How well do first-principles methods describe NdYbSe3 (Cmcm)?

Volume
- calculated, r2SCAN+rVV10: 26.12 Å³/atom
- measured: 25.74 Å³/atom (diffraction)